DFT results

compound, symmetry, system, functional, volume [Å³/atom], experimental value
Ti3IrGa5 intermetallic, P-62m, -, DFT (PBEsol), 15.4, -
AgIn2 intermetallic, Fm-3m, -, r2SCAN meta-GGA, 24.1, AgIn2 (I4/mcm): volume = 22.17 Å³/atom (diffraction)
STO, P21/m, -, PET-MAD-S 1.6 (machine-learned potential), 16.4, SrTiO3 (Pm-3m): volume = 11.85 Å³/atom (diffraction)
RbLi2CuSe2, I4mm, -, PBEsol+D3, 23.7, -
CsInS2, R-3m, -, MACE-MPA-0 (machine-learned potential), 27.7, -
lanthanum nickel phosphide LaNi2P2, I4/mmm, +1% biaxial strain in the (001) plane, DFT-LDA, 14.8, unstrained LaNi2P2 (I4/mmm): volume = 15.47 Å³/atom (diffraction)
SnB2TiS6, R-3, -, TM, 19.7, -
CrRh4 intermetallic, I4/mmm, -, HSE06 hybrid DFT, 13.1, -
Nb2TaMo3, P2/m, -, r2SCAN meta-GGA, 16.7, -
ordered Cd0.25Zn0.75Te, P-43m, -, mBEEF, 30.5, -
ordered Mg0.5Cd0.5Te0.5S0.5, Pm, -, DFT (PBEsol), 28.3, -
B4PAs2Sb, R3m, -0.5% biaxial strain in the (11-20) plane, SevenNet-l3i5 (machine-learned potential), 14.2, -
ZnIn2Se4, P-42m, -1% biaxial strain in the (001) plane, DFT (PBEsol), 26.3, unstrained ZnIn2Se4 (I-4): volume = 26.60 Å³/atom (diffraction)
cesium lanthanum sulfide CsLaS2, R3m, -, DFT (PBEsol), 31.6, -
ordered Sc0.5Ga0.5N, R3m, -, r2SCAN meta-GGA, 12.9, -
barium silver oxide BaAg2O2, I41/amd, -, MACE-MPA-0 (machine-learned potential), 19.7, -
Hg2Sn2As3Sb, C2, -, BEEF-vdW, 32.2, -
barium chromium fluoride BaCrF6, R-3m, at 12 GPa, r2SCAN meta-GGA, 12.1, BaCrF6 (R-3m) at ambient pressure: volume = 13.83 Å³/atom (diffraction)
Ga2SbSe4, I4/m, -, PET-OMAD-S (machine-learned potential), 25.1, -
sodium tin bromide, Cmc21, +1.5% biaxial strain in the (010) plane, r²SCAN+rVV10, 32.1, -
Ca3Zn2Ga, P4/mmm, +0.5% biaxial strain in the (100) plane, DFT (PBEsol), 23.7, -
InCu2Sn4 intermetallic, R-3m, -, r2SCAN meta-GGA, 23.0, -
Sn3S5Se, P31m, -, rVV10, 24.2, -
InGa2P2Sb, Imm2, -2.25% uniaxial strain along [010], HSE06 hybrid DFT, 24.5, -
ordered In0.5Al0.5Sb0.25As0.75, P-4m2, -, PET-OMat-S (machine-learned potential), 27.9, -
SeTe2, P1, +0.5% biaxial strain in the (001) plane, rVV10, 32.7, -
InSnF5, Immm, -, BEEF-vdW, 22.1, -
BaSr3O4, Pm-3m, -1% biaxial strain in the (001) plane, r2SCAN meta-GGA, 18.1, -
Ti3TaRu4, P4/mmm, -, r2SCAN meta-GGA, 14.7, -
cesium gold indium hydride Cs2AuInH6, Cm, -, HSE06 hybrid DFT, 23.3, -
Ti3VC2Si2, Pm, -, r2SCAN meta-GGA, 12.6, -
Na3As-type sodium antimonide, -, at 4 GPa, CHGNet 0.3.0 (machine-learned potential), 25.4, Na3Sb (P63/mmc) at ambient pressure: volume = 29.48 Å³/atom (diffraction)